First-principles data

crystal & symmetry & method & volume [Å³/atom] & measured \\
\hline
tetragonal SrCuTeF & #129 & HSE06 & 21.0 & - \\
α-Ta5Si3 & I4/mcm & r2SCAN+rVV10 & 15.7 & volume 15.44 Å³/atom (diffraction) \\
tetragonal HfPd$_{6}$Sn & #123 & r²SCAN & 15.9 & - \\
BaCeO3 & Pm-3m & HSE06 & 17.3 & BaCeO3 (Pnma): volume 17.02 Å³/atom (298 K, diffraction) \\
Y3Ge4 & Cmcm & r2SCAN+rVV10 & 21.9 & - \\
rhombohedral ScZrAs$_{2}$ & #166 & r²SCAN & 20.3 & - \\
orthorhombic bismuth metasilicate & #36 & r²SCAN & 14.0 & - \\
Ho6NpO12 & R-3 & r²SCAN & 13.7 & - \\